With r2SCAN meta-GGA, we obtain for BiCu$_3$S$_3$ in No. 19 an atomic volume of 19.2 Å3/atom. As measured, it has a volume of 19.26 Å³/atom (diffraction).